r2SCAN run on Zr₂MgN₃ (Immm) finished: volume per atom = 11.6 Å³/atom
r2SCAN run on CdCs₄O₃ (C2/c) finished: volume per atom = 28.3 Å³/atom
optB86b-vdW run on LiClO3 (R-3) finished: volume per atom = 11.7 Å³/atom
r2SCAN run on Al₃GaO₆ (Cm) finished: volume per atom = 9.6 Å³/atom
r2SCAN run on Be₃BaO₄ (P6̄2c) finished: volume per atom = 10.8 Å³/atom
r²SCAN+rVV10 run on PtTh (Cmcm) finished: volume per atom = 24.4 Å³/atom
r²SCAN+U run on LiCrGeO4 (Pmc21) finished: volume per atom = 9.4 Å³/atom
r2SCAN run on Pt₇Cs₂ (P6/m) finished: volume per atom = 29.8 Å³/atom
r2SCAN run on BeZn₂K₂O₄ (P1̄) finished: volume per atom = 12.8 Å³/atom
r2SCAN run on HeLa2B12 (I4/mmm), no spin finished: volume per atom = 9.9 Å³/atom
r2SCAN run on Pt₃RhBa₄ (P3̄m1) finished: volume per atom = 30.1 Å³/atom
r²SCAN+rVV10 run on CsPbI3 (P4/mmm) finished: volume per atom = 45.1 Å³/atom; vs experiment: CsPbI3 (Pnma): volume 44.51 Å³/atom (295 K, diffraction)